Compound	Symmetry	System	Functional	Remark	Result	lab value
NbCr<sub>2</sub>C<sub>2</sub>	R-3m, no. 166	uniaxial strain ε = +1.5% along [1-100]	r²SCAN	doubtful	lattice parameter c 20.48 Å	-
TlPF<sub>6</sub>	R-3m, no. 166	-	r²SCAN	-	lattice parameter c 7.404 Å; theoretical density 4.926 g/cm³; average nearest-neighbor distance 1.789 Å; d<sub>max</sub> from Tl to its first coordination shell 3.061 Å	TlPF6 (phase not stated): density = 4.6 g/cm³ (298 K)
BaSrMg<sub>4</sub>Ag<sub>6</sub>	P6/mmm, no. 191	(10-10)-plane biaxial strain: +3%	r²SCAN	-	lattice parameter c 9.149 Å; theoretical density 5.523 g/cm³; average nearest-neighbor distance 2.952 Å; min. Mg–1NN distance 2.824 Å; d<sub>max</sub> from Mg to its first coordination shell 2.922 Å; out-of-plane strain normal to (10-10) -2.002 %	-
CuBi2MnO6	C2/m	-	r²SCAN	not the ground state; doubtful: two programs disagree under PBEsol	lattice parameter c 5.086 Å	-
CrMo<sub>3</sub>Ru<sub>2</sub>	R-3m, no. 166	(11-20)-plane biaxial strain: -1.2%	r²SCAN	-	lattice parameter c 11.79 Å; theoretical density 10.41 g/cm³; average nearest-neighbor distance 2.571 Å; min. Cr–1NN distance 2.435 Å; d<sub>max</sub> from Cr to its first coordination shell 2.450 Å; out-of-plane strain normal to (11-20) 1.043 %	-
W3Te4	P63/m	-1.5% uniaxial strain along [1-100]	r²SCAN	-	lattice parameter c 3.543 Å; theoretical density 10.36 g/cm³; average nearest-neighbor distance 2.733 Å; min. Te–1NN distance 2.728 Å; d<sub>max</sub> from Te to its first coordination shell 3.104 Å; mean transverse strain ε<sub>trans</sub> 0.388 %	-
WNi<sub>3</sub>Cu<sub>2</sub>	P4/mmm, no. 123	-	r²SCAN	doubtful: two programs disagree under PBEsol	lattice parameter c 10.01 Å	-
Fr<sub>2</sub>NbOF<sub>5</sub>	I4mm, no. 107	uniaxial strain ε = -4.5% along [100]	r²SCAN	-	lattice parameter c 10.07 Å; theoretical density 5.271 g/cm³; average nearest-neighbor distance 2.195 Å; min. F–1NN distance 1.953 Å; d<sub>max</sub> from F to its first coordination shell 2.094 Å; mean transverse strain ε<sub>trans</sub> 1.777 %	-
MgWRh2	P4/mmm	+4.5% biaxial strain in the (100) plane	r²SCAN	-	lattice parameter c 7.470 Å; theoretical density 10.92 g/cm³; average nearest-neighbor distance 2.728 Å; min. W–1NN distance 2.702 Å; d<sub>max</sub> from W to its first coordination shell 3.003 Å; out-of-plane strain normal to (100) -2.400 %	-
Hf2S	P63/mmc	-1.2% uniaxial strain along [11-20]	r²SCAN	-	lattice parameter c 11.77 Å; theoretical density 11.17 g/cm³; average nearest-neighbor distance 2.623 Å; min. Hf–1NN distance 2.623 Å; d<sub>max</sub> from Hf to its first coordination shell 2.631 Å; mean transverse strain ε<sub>trans</sub> 0.333 %	unstrained Hf2S (P63/mmc): density = 11 g/cm³ (x-ray); unstrained Hf2S (hexagonal, P63/mmc): a = 3.374, c = 11.788 Å
Cs<sub>2</sub>KZrOH<sub>5</sub>	I4mm, no. 107	uniaxial strain ε = -1% along [100]	r²SCAN	-	lattice parameter c 9.581 Å; theoretical density 3.364 g/cm³; average nearest-neighbor distance 2.313 Å; min. Cs–1NN distance 3.229 Å; d<sub>max</sub> from Cs to its first coordination shell 3.472 Å; mean transverse strain ε<sub>trans</sub> 0.253 %	-
Cd<sub>3</sub>Mg<sub>2</sub>STe<sub>4</sub>	R3m, no. 160	-	r²SCAN	doubtful: two programs disagree under PBEsol	lattice parameter c 55.10 Å	-
CdZn<sub>2</sub>In<sub>2</sub>O<sub>6</sub>	R3m, no. 160	(11-20)-plane biaxial strain: +1.5%	HSE06	-	lattice parameter c 43.82 Å; theoretical density 6.287 g/cm³; average nearest-neighbor distance 2.051 Å; min. O–1NN distance 1.959 Å; d<sub>max</sub> from O to its first coordination shell 2.209 Å; out-of-plane strain normal to (11-20) -1.537 %	-
RhPdO2	R-3m	-1% uniaxial strain along [11-20]	r²SCAN	-	lattice parameter c 18.13 Å; theoretical density 8.356 g/cm³; average nearest-neighbor distance 2.005 Å; min. O–1NN distance 1.998 Å; d<sub>max</sub> from O to its first coordination shell 2.028 Å; mean transverse strain ε<sub>trans</sub> 0.317 %	unstrained RhPdO2 (R-3m): a = 3.021, c = 18.083 Å (powder X-ray diffraction)
NbS	P-6m2	-1% biaxial strain in the (10-10) plane	r²SCAN	-	lattice parameter c 3.281 Å; theoretical density 6.716 g/cm³; average nearest-neighbor distance 2.511 Å; min. S–1NN distance 2.511 Å; d<sub>max</sub> from S to its first coordination shell 2.518 Å; out-of-plane strain normal to (10-10) 0.843 %	unstrained NbS (WC type, P-6m2): a = 3.32, c = 3.23 Å (S-poor, in equilibrium with Nb, X-ray powder diffraction)
LaAgTe	P4/nmm, no. 129	uniaxial strain ε = +0.75% along [100]	r²SCAN	-	lattice parameter c 8.946 Å; theoretical density 6.959 g/cm³; average nearest-neighbor distance 3.219 Å; min. La–1NN distance 3.249 Å; d<sub>max</sub> from La to its first coordination shell 3.341 Å; mean transverse strain ε<sub>trans</sub> -0.286 %	-
beta-GaS	P6<sub>3</sub>/mmc, no. 194	uniaxial strain ε = +1% along [11-20]	r2SCAN+D3(BJ)	-	lattice parameter c 15.47 Å; theoretical density 3.910 g/cm³; average nearest-neighbor distance 2.325 Å; min. S–1NN distance 2.325 Å; d<sub>max</sub> from S to its first coordination shell 2.332 Å; mean transverse strain ε<sub>trans</sub> -0.243 %	unstrained GaS (P63/mmc): density = 3.86 g/cm³ (298 K); unstrained GaS (hP8, P63/mmc): a = 3.585, c = 15.5 Å
Zn<sub>5</sub>S<sub>2</sub>Se<sub>2</sub>Te	R3m, no. 160	(10-10)-plane biaxial strain: -1.5%	r²SCAN	-	lattice parameter c 48.27 Å; theoretical density 5.075 g/cm³; average nearest-neighbor distance 2.386 Å; min. Zn–1NN distance 2.299 Å; d<sub>max</sub> from Zn to its first coordination shell 2.609 Å; out-of-plane strain normal to (10-10) 1.209 %	-
Ca<sub>3</sub>LaFe<sub>4</sub>C<sub>4</sub>	I4mm, no. 107	(100)-plane biaxial strain: -0.5%	r²SCAN	-	lattice parameter c 16.30 Å; theoretical density 4.545 g/cm³; average nearest-neighbor distance 2.232 Å; min. La–1NN distance 2.844 Å; d<sub>max</sub> from La to its first coordination shell 3.449 Å; out-of-plane strain normal to (100) 0.058 %	-
Pb<sub>2</sub>SnSSe<sub>2</sub>	P-3m1, no. 164	(10-10)-plane biaxial strain: -2%	r²SCAN	-	lattice parameter c 10.29 Å; theoretical density 7.362 g/cm³; average nearest-neighbor distance 2.973 Å; min. Sn–1NN distance 2.983 Å; d<sub>max</sub> from Sn to its first coordination shell 3.008 Å; out-of-plane strain normal to (10-10) 1.807 %	-
Li2PbS3	Imm2	-	r²SCAN	doubtful: two programs disagree under PBEsol	lattice parameter c 5.617 Å	-
Li<sub>2</sub>AuAs	Cmcm, no. 63	-	r²SCAN	doubtful: two programs disagree under PBEsol	lattice parameter c 5.599 Å	-
AgZnVSO<sub>3</sub>	P1, no. 1	-	PBEsol	doubtful	lattice parameter c 5.600 Å	-
BaSr<sub>4</sub>N<sub>2</sub>S<sub>2</sub>	C2/m, no. 12	-	r²SCAN	doubtful: two programs disagree under PBEsol	lattice parameter c 8.202 Å; average distance from Ba to its 3 nearest neighbors 3.000 Å	-
Rb2Cs2OBr2	I4/mmm	-	HSE06	doubtful: two programs disagree under PBEsol	lattice parameter c 17.38 Å	-
V4GeSn3	Amm2	-	r²SCAN	doubtful: two programs disagree under PBEsol	lattice parameter c 11.65 Å	-
Mg<sub>5</sub>STe<sub>4</sub>	R3m, no. 160	-	r²SCAN	doubtful: two programs disagree under PBEsol	lattice parameter c 54.81 Å	-
rhombohedral BaTiO<sub>3</sub>	R3m, no. 160	(10-10)-plane biaxial strain: +2%	r²SCAN	-	lattice parameter c 7.122 Å; theoretical density 5.791 g/cm³; average nearest-neighbor distance 2.057 Å; min. Ba–1NN distance 2.784 Å; d<sub>max</sub> from Ba to its first coordination shell 3.052 Å; out-of-plane strain normal to (10-10) -1.035 %	unstrained BaTiO3 (R3m): a = 5.654, c = 6.954 Å (diffraction); unstrained BaTiO3 (tetragonal, P4mm): density = 6.02 g/cm³ (calculated from crystal structure)
Ga<sub>2</sub>Se<sub>2</sub>Te	I4<sub>1</sub>md, no. 109	(100)-plane biaxial strain: +3%	r²SCAN	-	lattice parameter c 11.15 Å; theoretical density 4.609 g/cm³; average nearest-neighbor distance 2.474 Å; min. Te–1NN distance 2.562 Å; d<sub>max</sub> from Te to its first coordination shell 2.587 Å; out-of-plane strain normal to (100) -1.061 %	unstrained Ga2Se2Te (I41md): a = 7.261, c = 10.72 Å (diffraction)
CdCN<sub>2</sub>	I-42d, no. 122	(100)-plane biaxial strain: -0.75%	HSE06	-	lattice parameter c 5.564 Å; theoretical density 3.710 g/cm³; average nearest-neighbor distance 1.466 Å; min. N–1NN distance 1.221 Å; d<sub>max</sub> from N to its first coordination shell 1.221 Å; out-of-plane strain normal to (100) 1.401 %	-
TaV<sub>2</sub>SiC<sub>4</sub>	P3m1, no. 156	(10-10)-plane biaxial strain: -1%	r²SCAN	-	lattice parameter c 10.57 Å; theoretical density 6.416 g/cm³; average nearest-neighbor distance 1.937 Å; min. C–1NN distance 1.906 Å; d<sub>max</sub> from C to its first coordination shell 2.058 Å; out-of-plane strain normal to (10-10) 0.823 %	-
SrCu<sub>2</sub>Te<sub>2</sub>	I4/mmm, no. 139	uniaxial strain ε = -1.2% along [100]	HSE06	-	lattice parameter c 14.23 Å; theoretical density 6.357 g/cm³; average nearest-neighbor distance 2.835 Å; min. Cu–1NN distance 2.674 Å; d<sub>max</sub> from Cu to its first coordination shell 2.937 Å; mean transverse strain ε<sub>trans</sub> 0.208 %	-